When B1 HfN (-1.6% equibiaxial strain in (001)) is calculated with DFT-PBE (remark: without LO-TO splitting), the maximum zone-center phonon frequency (no LO-TO splitting) is 534 cm^-1.
When orthorhombic TiVSi4 in #22 is calculated with MACE-MPA-0 (machine-learned potential), the mean atomic volume is 13.2 A^3/atom.
When rhombohedral Hf2Zr2CN3 in #160 (+3% uniaxial deformation along [0001]) is calculated with DFT-PBEsol, the mean atomic volume is 12.0 A^3/atom.
When cubic V3O4 in #227 (+2.4% equibiaxial strain in (001)) is calculated with DFT-PBEsol, the calculated density is 4.864 g/cm3, the mean nearest-neighbour (NN) spacing is 1.957 Å, the longest V bond length in the first coordination shell is 2.044 Å and the out-of-plane strain ε⊥ for the (001) orientation is -1.292 %.
When rhombohedral RbLi6BiO6 in #166 is calculated with DFT-PBE, the calculated density is 4.566 g/cm3, the mean nearest-neighbour (NN) spacing is 2.078 Å, the lattice parameter a is 8.565 Å, the lattice parameter c is 7.421 Å and the average of the 24 shortest interatomic distances from the Rb site is 3.101 Å.
We ran PET-MAD-S 1.6+D3(BJ) (machine-learned potential) on Zr4S7Se in P3m1 and found that its formation energy is -1.85 eV atom⁻¹.
We ran MACE-MPA-0 (machine-learned potential) on monoclinic ordered Sn0.5Si0.5O2 in #9 ([010]–[001] shear strain: +1.8%) and found that its strain energy Es is 0.336 meV/atom and its tangential stress is 0.323 GPa.
When trigonal ordered W0.5Mo0.5Te2 in #164 (+0.75% equibiaxial strain in (0001)) is calculated with HSE06@PBE, the calculated smallest valence-to-conduction band gap at the same k-point is 1.386 eV.
We ran DFT-PBEsol on trigonal ordered InAs0.5Sb0.5 in #156 and found that its lowest zone-centre optic mode frequency (negative when imaginary) is 33.27 cm^-1.
We ran DFT-r2SCAN on wurtzite MgTe and found that its calculated bandgap is 3.18 eV. In experiments on it, the band gap is 3.49 eV (β, wurtzite, direct).
When rhombohedral Zn7S2Se5 in #160 is calculated with SevenNet-l3i5 (machine-learned potential), the lowest zone-centre optic mode frequency (negative when imaginary) is 27.29 cm^-1.
When fcc In is calculated with PW91, the mean atomic volume is 27.5 A^3/atom. When In (I4/mmm) is measured, the volume is 26.14 Å³/atom (diffraction).